Computed values

[PBEsol+D3(BJ)] H2TeO4 (P212121), -2.25% biaxial strain in the (001) plane: theoretical band gap = 1.76 eV
[PBEsol] antimony (Cmmm, No. 65): theoretical band gap = 0.00 eV; vs experiment: Sb (amorphous): band gap 0.1 eV
[MS2] LaFe₄P₁₂ (Im3̄, No. 204), +1% (001) biaxial strain: theoretical band gap = 0.00 eV; vs experiment: unstrained LaFe4P12 (Im-3): band gap 0 eV (a metal, no gap)
[PW91] TaCo₆Ge₆ (P6/mmm, No. 191): theoretical band gap = 0.00 eV
[HSE06] MnZnS₂ (Cm, No. 8): theoretical band gap = 3.01 eV
[PBE] tavorite LiHFePO₅, alternating spin-up and spin-down (001) planes (remark: doubtful): theoretical band gap = 0.75 eV
[HSE06] LiAgS (F4̄3m, No. 216): theoretical band gap = 1.64 eV
[HSE06@PBE] InAlGa₂S₆ (Cm, No. 8): theoretical band gap = 2.52 eV
[GFN1-xTB (tight binding)] 19H-silicon carbide, ε_[0001] = +4.5%, uniaxial: theoretical band gap = 2.18 eV; vs experiment: unstrained SiC (6H, P63mc): band gap 3.02 eV
[HSE06@PBE] hafnium germanate (R3̄m, No. 166): theoretical band gap = 6.17 eV
[LDA] ScBN₂ (Cm, No. 8), cell parameters taken from AlBN₂: theoretical band gap = 0.00 eV
[SCAN] KBaZrNbO₆ (F4̄3m, No. 216), +1.6% (001) biaxial strain, out-of-plane dimension fixed: theoretical band gap = 2.74 eV
[PBEsol] Cd₂GeSiO₆ (R3, No. 146), ε_[0001] = +1.6%, uniaxial: theoretical band gap = 1.93 eV
[vdW-DF] InB7N8 (Imm2): theoretical band gap = 0.40 eV
[PBEsol] PtCu (P4mm, No. 99), ε_[100] = -3%, uniaxial: theoretical band gap = 0.00 eV
[HSE06@PBE] InGaO₃ (R3c, No. 161), +3% (0001) biaxial strain, out-of-plane dimension fixed: theoretical band gap = 2.71 eV; vs experiment: unstrained InGaO3 (β-Ga2O3 type, C2/m): band gap 3.3 eV (approximate)
[PBEsol] rutile tin dioxide, +0.8% (001) biaxial strain: theoretical band gap = 0.81 eV; vs experiment: unstrained SnO2 (P42/mnm): band gap 3.6 eV (bulk)
[PBEsol] BiSbTe₃, two-dimensional structure: theoretical band gap = 0.76 eV
[HSE06@PBE] Al4SbAs3 (P-43m), +1.5% biaxial strain in the (001) plane: theoretical band gap = 1.24 eV
[PBEsol+U] cubic PbTiO3 (Pm-3m), started as Pmmm: theoretical band gap = 1.98 eV
[WC] RbHgF₃ (Pm3̄m, No. 221): theoretical band gap = 0.40 eV
[GW (G0W0@PBE)] In₂GaAlS₆ (R3, No. 146), P = 1 GPa: theoretical band gap = 1.50 eV
[HSE06@PBE] wurtzite ZnS (P63mc), +1.5% uniaxial strain along [0001]: theoretical band gap = 3.36 eV; vs experiment: unstrained ZnS (2H, P63mc): band gap 3.91 eV (2 K, gap at Gamma)
[PBE+D3(BJ)] WMoS₄ (P6̄m2, No. 187), +1% (0001) biaxial strain: theoretical band gap = 0.76 eV; vs experiment: unstrained WMoS4 (alloy, P63/mmc): band gap 1.4 eV (photoluminescence at ambient conditions)